| Compound | Space group | System | Functional | Remark | Result | experimental value |
|---|---|---|---|---|---|---|
| rhombohedral ordered GeS0.25Te0.75 | R-3m, No. 166 | - | HSE06 | - | calculated min. direct gap 0.463 eV | - |
| orthorhombic Sr2Zn2Al | Immm, No. 71 | - | MS2 | doubtful: it includes the strain energy of another functional's geometry | ΔH_f -0.19 eV atom⁻¹ | - |
| Hf2SnSTeSe4 | P1 | - | mTASK | - | density of states within about 0.4 eV of the Fermi energy 0.162 states/eV per atom | - |
| Nb3In | Pm-3n | +0.5% biaxial strain in the (110) plane | r²SCAN | - | average volume per atom 18.7 Å³/atom | unstrained Nb3In (Pm-3n): volume = 18.64 Å³/atom (diffraction) |
| tetragonal BaSr2Ga | P4/mmm, No. 123 | - | MACE-MPA-0 (machine-learned potential) | without LO-TO splitting | maximum zone-center phonon frequency (no LO-TO splitting) 111 1/cm | - |
| triclinic SbAs3O4F4 | P1, No. 1 | - | LDA | - | calculated min. direct gap 3.480 eV | - |
| orthorhombic RuB2 | - | - | vdW-DF3-opt1 | - | density of states within about 0.2 eV of the Fermi energy 0.216 states/eV per atom | - |
| trigonal Sn2PtSe6 | P-3m1, No. 164 | - | LDA | doubtful: it relaxed to a cell whose proportions differ from the given one's by over 8% | ΔH_f -0.36 eV atom⁻¹ | - |
| monoclinic Ag2SnPbBr6 | Cm, No. 8 | (001) biaxial strain, ε = -1% | r²SCAN | - | distance from Br to its farthest first-shell neighbor 3.326 Å; strain along the (001) plane normal 1.105 % | - |
| Pt2Si | Fm-3m | - | vdW-DF3-opt1 | - | density of states within about 0.2 eV of the Fermi energy 0.573 states/eV per atom; average electron speed at the Fermi level 5.107 10⁵ m/s | - |
| BiSbV2O8 | P2 | +1.5% biaxial strain in the (100) plane | r²SCAN | - | lowest optical phonon frequency at Γ (imaginary shown as negative) 17.07 1/cm; average ε_∞ 4.242; orientationally averaged refractive index in the long-wavelength limit 2.060 | - |
| Hf2Si2SeS | P4mm | - | PBEsol | without LO-TO splitting | maximum zone-center phonon frequency (no LO-TO splitting) 350 1/cm | - |
| tetragonal Mg2PbSiP4 | I-4, No. 82 | - | r²SCAN | - | electron band mass 0.36 mₑ | - |
| tetragonal ZrZnPb2 | P4/mmm, No. 123 | pressure: 1.5 GPa | MS2 | doubtful | average electron speed at the Fermi level 6.118 10⁵ m/s | - |
| orthorhombic Hf4NiZn | Cmmm, No. 65 | - | r²SCAN | - | ΔH_f -0.23 eV atom⁻¹ | - |
| orthorhombic RuWO5 | Amm2, No. 38 | - | HISS+SOC | - | calculated VBM–CBM gap 0.00 eV | - |
| orthorhombic Sr4Pd4SbAs3 | Imm2, No. 44 | - | r²SCAN | - | average volume per atom 24.7 Å³/atom | - |
| cubic Fe3PdC | Pm-3m, No. 221 | - | MS-PBEl | - | ΔH_f 0.10 eV atom⁻¹ | - |
| cubic LiRh2Al | Fm-3m, No. 225 | - | r2SCAN+SOC | - | density of states within about 0.2 eV of the Fermi energy 0.605 states/eV per atom | - |
| orthorhombic NbCoMo4 | Cmm2, No. 35 | ε_biax = +2.4% in the (001) plane, all other strains zero | PBEsol | - | lowest optical phonon frequency at Γ (imaginary shown as negative) -58.83 1/cm | - |
| trigonal CsKZrF6 | P312, No. 149 | (10-10) biaxial strain, ε = -4.5% | PBEsol | - | average ε_∞ 2.001; orientationally averaged refractive index in the long-wavelength limit 1.415 | - |
| tetragonal MgHg2Zn2Se5 | I-4m2, No. 119 | - | PET-MAD-S 1.6 (machine-learned potential) | - | G_VRH 19.88 GPa; Hill Young's modulus E_H 52.93 GPa; stiffness matrix element C11 82.85 GPa; stiffness matrix element C12 27.03 GPa; stiffness matrix element C13 44.57 GPa; stiffness matrix element C33 72.28 GPa | - |
| monoclinic Al5P2AsBi2 | C2, No. 5 | - | PBEsol | - | ΔH_f -0.23 eV atom⁻¹ | - |
| C | R-3m | +2.4% shear strain between [1-100] and [0001] | r2SCAN+rVV10 | - | calculated VBM–CBM gap 0.00 eV | unstrained C (phase not stated): band gap = 5.5 eV (293 K, insulating carbon) |
| CrTiSi3C5 | P3m1 | +0.5% biaxial strain in the (0001) plane | r2SCAN+rVV10 | - | magnetic moment per atom 0.20 Bohr magnetons per atom | - |
| monoclinic Sc4AsSb2Bi | P2/m, No. 10 | (001) biaxial strain, ε = -3.6% | r²SCAN | - | calculated VBM–CBM gap 0.00 eV | - |
| Ag3Cd2BiO6 | C2/m | -3% biaxial strain in the (010) plane, other dimensions held | LAK | - | calculated min. direct gap 0.278 eV | - |
| tetragonal Li2MgHgBi2 | P-4m2, No. 115 | - | SOGGA | - | bulk modulus K 36 GPa | - |
| Sc2In2N | R-3m | - | PBEsol | - | lowest optical phonon frequency at Γ (imaginary shown as negative) 47.87 1/cm | - |
| rhombohedral RbSnBr3 | R-3c, No. 167 | - | HSE06 | - | ΔH_f -1.31 eV atom⁻¹ | - |
| monoclinic WB | P21/m, No. 11 | - | r²SCAN | - | average volume per atom 10.3 Å³/atom | WB (I41/amd): volume = 10.27 Å³/atom (diffraction) |
| L12 CrNi3 | - | uniaxial strain ∥ [001]: +2%, transverse dimensions constant | r²SCAN | - | mean nearest-neighbour distance 2.495 Å; shortest Cr–neighbor distance in the first coordination shell 2.495 Å; distance from Cr to its farthest first-shell neighbor 2.520 Å | - |